FeSc$_{2}$Te$_{4}$ (P2/m) by r2SCAN+rVV10 => formation enthalpy -1.02 eV per atom
Ba$_{2}$NiSeO$_{6}$ (R$\bar{3}$m) by r2SCAN+U => maximum atomic magnetic moment μ$_{max}$ 1.73 μB, net magnetization 0.00 T, energy by which FM order is favored over the best competing order -5 meV per magnetic atom
Zn2Sb2S5 (Cmc21) by r2SCAN+rVV10 => cell volume per atom 22.2 Å³/atom
Li$_{2}$NiMn$_{2}$AlO$_{8}$ (P2$_{1}$2$_{1}$2$_{1}$) by r2SCAN+U => magnetic moment 0.00 μB/atom
Cu$_{3}$Cd$_{2}$Mn$_{3}$Tc$_{8}$O$_{24}$ (Pm$\bar{3}$) by r2SCAN+U => cell volume per atom 10.8 Å³/atom
Y$_{2}$Cu$_{2}$O$_{5}$ (I$\bar{4}$2d) by the learned potential PET-MAD, at its own relaxed structure and not DFT's => equilibrium volume predicted by a machine-learned interatomic potential 11.75 Å³/atom, formation energy ΔE$_{f}$ with structures relaxed and evaluated by a machine-learned interatomic potential -2.379 eV per atom, ΔE$_{MLIP}$ vs. competing phases (all phases MLIP-relaxed) 103 meV per atom; vs experiment: Y2Cu2O5 (Pna21): volume 13.07 Å³/atom (diffraction), formation enthalpy -2210 kJ/mol (powder, 298.15 K)
LuFe10Si2 (Immm) by DFT-r2SCAN => maximum atomic magnetic moment μ$_{max}$ 2.83 μB, net magnetization 1.69 T, Fermi-level spin polarization magnitude 24 %, energy by which FM order is favored over the best competing order 161 meV per magnetic atom
LiCrBO$_{3}$(OH) (Cc) by r2SCAN+U => incompressibility 183 GPa
Mg$_{2}$Mo$_{3}$O$_{8}$ (P6$_{3}$mc) by r2SCANh => calculated minimum direct energy gap 2.78 eV, calculated density 5.47 g cm⁻³, E$_{hull}$ (compound itself excluded from the hull) -70 meV per atom
Cs$_{2}$K$_{4}$CdP$_{2}$Te (R$\bar{3}$m) by DFT-r2SCAN => formation enthalpy -0.67 eV per atom
FePdPt2 (P4/mmm) by DFT-r2SCAN => incompressibility 228 GPa
TlInO$_{2}$(OH)$_{2}$ (Pm), (001)-oriented surface by r2SCAN+rVV10 => γ$_{surf}$ 0.95 J/m^2
α-PbO2-type GeO$_{2}$ (Pbcn), (001)-oriented surface by DFT-r2SCAN => γ$_{surf}$ 1.53 J/m^2
Na$_{2}$BaSnTe$_{4}$ (I$\bar{4}$2m) by r2SCAN+rVV10 => calculated density 4.65 g cm⁻³, E$_{hull}$ (compound itself excluded from the hull) 11 meV per atom, cohesive energy of the solid 3.29 eV per atom
MnCr$_{6}$VTe$_{12}$ (P312) by DFT-r2SCAN => G-modulus 27 GPa, Young's modulus 68 GPa
SiO2(NO2)(NO3) (R-3m) by HSE06+D3 => magnetic moment 0.00 μB/atom